Calculated properties

Compound & Symmetry & Case & Method & Remark & Result & experiment \\
\hline
Fe-Pt-Pd-Ni compound FePtPdNi & Pmmm, No. 47 & - & SevenNet-l3i5 (machine-learned potential) & - & formation energy -0.1 eV/atom & - \\
CdSrLi$_8$B$_4$O$_{12}$ & P2/m, No. 10 & - & PBE & doubtful & hole mass (harmonic mean over directions) 7.016 m_e & - \\
Pt$_6$GeSi$_2$ & P$\bar{6}$2m, No. 189 & biaxial ε$_∥$ = -1%, (0001) plane & PBE & - & density of states within about 0.2 eV of the Fermi level 0.233 states/eV per atom; mean in-plane stress, positive in tension -1.049 GPa & - \\
ordered In$_{0.75}$Ga$_{0.25}$Se$_{0.625}$S$_{0.375}$ & Pm, No. 6 & (001) plane strained biaxially by -2.4%, remaining dimensions unchanged & HSE06@PBE & - & calculated smallest direct gap 1.647 eV & - \\
potassium lanthanum tin oxide (KLaSn$_2$O$_6$) & P4/mmm, No. 123 & - & HSE06@PBE & - & calculated band gap 2.7 eV & - \\
Ca4BiAs & I4mm & at 2 GPa & PET-OMAD-S (machine-learned potential) & without LO-TO splitting & highest zone-center phonon frequency 237 cm-1 & - \\
WSeTe & P6$_3$mc, No. 186 & +1% uniaxial strain parallel to [11$\bar{2}$0] & GW (G0W0@PBE) & - & calculated smallest direct gap 1.681 eV & - \\
orthorhombic CrVO4 & Cmcm & - & HSE06 & - & calculated band gap 3.1 eV & optical gap = 2.62 eV (from a Tauc plot for direct transitions, at room temperature, by optical absorption, on a pressed polycrystalline pellet) \\